First-principles data

With DFT-r2SCAN, we obtain for MnPdSn (space group F-43m, No. 216) a V/N of 19.9 A^3/atom.
With DFT-r2SCAN, we obtain for SrPtIn4 (space group Cmcm, No. 63) a V/N of 24.6 A^3/atom.
With DFT-HSE06, we obtain for CsTaS3 (space group P63/mmc, No. 194) a V/N of 29.1 A^3/atom.
With r2SCAN+rVV10, we obtain for KTlPb2S3 (space group Pm, No. 6) a V/N of 29.2 A^3/atom.
Calculations on SrZr2SnS6 (space group P21/m, No. 11) with DFT-r2SCAN yield a V/N of 23.9 A^3/atom.
Calculations on Ni2CoSe4 (space group Fd-3m, No. 227) with DFT-r2SCAN yield a V/N of 18.1 A^3/atom.
Calculations on Y3ZrRh4 (space group P4/mmm) with DFT-r2SCAN yield a V/N of 19.4 A^3/atom.
With r2SCAN+rVV10, we obtain for Nb3O5Cl5 (space group P1, No. 1) (treated as non-magnetic) a V/N of 19.8 A^3/atom.
With DFT-PBE, we obtain for LiZnSb (space group F-43m) a V/N of 20.9 A^3/atom.
In the lab, KLiSe (P4/nmm) shows a volume of 24.62 Å³/atom (diffraction). With r2SCAN+rVV10, we obtain for KLiSe (space group P4/nmm, No. 129) a V/N of 23.9 A^3/atom.
With DFT-r2SCAN, we obtain for Rb4PdZnSb2 (space group C2/m, No. 12) a V/N of 36.6 A^3/atom.
Calculations on LiAlVF6 (space group P42nm, No. 102) with r2SCAN+U yield a V/N of 10.6 A^3/atom.
Calculations on Rb2FeO3 (space group C2/m, No. 12) with r2SCAN+U yield a V/N of 20.5 A^3/atom.
With DFT-r2SCAN, we obtain for Ta2Ni3P (space group P63/mmc, No. 194) a V/N of 12.6 A^3/atom.
In the lab, LiAlO2 (P41212) shows a volume of 10.43 Å³/atom (345 K, diffraction). Calculations on β-lithium aluminate with DFT-r2SCAN yield a V/N of 10.1 A^3/atom.
In the lab, Li3Cu2O4 (C2/m) shows a volume of 9.74 Å³/atom (diffraction). With DFT-r2SCAN, we obtain for Li3Cu2O4 (space group C2/m, No. 12) a V/N of 9.7 A^3/atom.